ZrNbCN in P4/mmm, P4/mmm order with 33% unlike pairs | DFT (PBE) | average volume per atom 11.8 A^3/atom
trigonal LaO6TiY2 in P3m1 | r2SCAN meta-GGA | average volume per atom 13.3 A^3/atom
monoclinic AsGe2P3Zn2 in C2, under 3 GPa pressure | DFT (PBE) | average volume per atom 20.4 A^3/atom
tetragonal InLiO in P4_222 | MACE-MPA-0 (machine-learned potential) | average volume per atom 17.1 A^3/atom
SiO2 in P6522, -0.75% uniaxial strain along [0001] | BKS (force field) | average volume per atom 18.1 A^3/atom [expt.: unstrained SiO2 (P3121): volume 12.56 Å³/atom (diffraction)]
ZnTe in F-43m, -0.8% uniaxial strain along [001] | DFT (PBE) | average volume per atom 29.4 A^3/atom [expt.: unstrained ZnTe (F-43m): volume 28.22 Å³/atom (diffraction)]
rhombohedral PbSSeSn in R3m | DFT (PBEsol) | average volume per atom 26.0 A^3/atom
rhombohedral O6Sb2Sn in R3, ordered, space group R3, 35% unlike pairs | SevenNet-0 (machine-learned potential) | average volume per atom 16.3 A^3/atom
GdNiSb in F-43m | PBE+U | average volume per atom 22.0 A^3/atom
HfSiC2 in R3m, -2% biaxial strain in the (0001) plane | PET-MAD-S 1.6+D3(BJ) (machine-learned potential) | average volume per atom 12.6 A^3/atom
tetragonal molybdenum mononitride in I4/mmm | DFT-LDA | average volume per atom 11.2 A^3/atom [expt.: MoN (P63mc): volume 10.01 Å³/atom (diffraction)]
monoclinic Co2Si2TiV in P2_1/m, biaxial ε_∥ = -1%, (001) plane | DFT-LDA | average volume per atom 11.7 A^3/atom
wurtzite GaP in P63mc, +2.4% uniaxial strain along [11-20] | vdW-DF-C09 | average volume per atom 21.0 A^3/atom [expt.: unstrained GaP (F-43m): volume 20.24 Å³/atom (diffraction)]
tetragonal CdGaInSe4 in I-4 | DFT (PBEsol) | average volume per atom 27.0 A^3/atom
rhombohedral CrN2Ti in R-3m | PET-OMat-S (machine-learned potential) | average volume per atom 9.1 A^3/atom
Ta2Nb3TiC6 in Pm, -3.6% uniaxial strain along [010] | DFT (PBEsol) | average volume per atom 10.6 A^3/atom
LiCrAsBr in P3m1 | PBEsol+U | average volume per atom 19.3 A^3/atom
cubic potassium hexachlorotellurate in Fm-3m | DFT (PBE) | average volume per atom 31.2 A^3/atom [expt.: volume 28.96 Å³/atom (diffraction)]
monoclinic O4SiSn in C2, ε_[010] = +1.5%, uniaxial | DFT-LDA | average volume per atom 16.8 A^3/atom
cubic AlCuNi4Se8 in F-43m | DFT (PBEsol) | average volume per atom 18.2 A^3/atom
GeBi2Ga2Te7 in P3m1, at 3 GPa | DFT-LDA | average volume per atom 26.4 A^3/atom
tetragonal AgScSe2 in P4/mmm | MACE-MPA-0 (machine-learned potential) | average volume per atom 21.7 A^3/atom
ZrTiSi4 in F222, -1.2% uniaxial strain along [100] | PET-OMat-S (machine-learned potential) | average volume per atom 15.4 A^3/atom
orthorhombic GeHfO7Sc2 in Cmc2_1 | SevenNet-l3i5+D3(BJ) (machine-learned potential) | average volume per atom 11.8 A^3/atom
InAlO3 in C2/m, +4.5% uniaxial strain along [001] | MACE-MPA-0+D3(BJ) (machine-learned potential) | average volume per atom 12.1 A^3/atom
alpha-molybdenum diboride in P6/mmm | SCAN | average volume per atom 8.7 A^3/atom [expt.: volume 8.14 Å³/atom (diffraction)]
MgCdSSe in R3m | PET-MAD-S 1.6+D3(BJ) (machine-learned potential) | average volume per atom 25.3 A^3/atom
orthorhombic CuIrMo2 in Pmm2, under 6 GPa pressure | PET-OMAD-S (machine-learned potential) | average volume per atom 13.7 A^3/atom
In6AlAs7 in R3m | DFT (PBE) | average volume per atom 28.7 A^3/atom
hexagonal-diamond Ge in P63/mmc, +0.75% biaxial strain in the (0001) plane | DFT (PBE) | average volume per atom 24.4 A^3/atom [expt.: unstrained Ge (Fd-3m): volume 22.64 Å³/atom (298 K, diffraction)]
trigonal C2SiTa in P3m1, biaxial ε_∥ = +3%, (0001) plane | MACE-MPA-0 (machine-learned potential) | average volume per atom 12.9 A^3/atom
orthorhombic FeMnNaO4 in Imma, ε_[001] = +1.5%, uniaxial | DFT (PBE) | average volume per atom 11.4 A^3/atom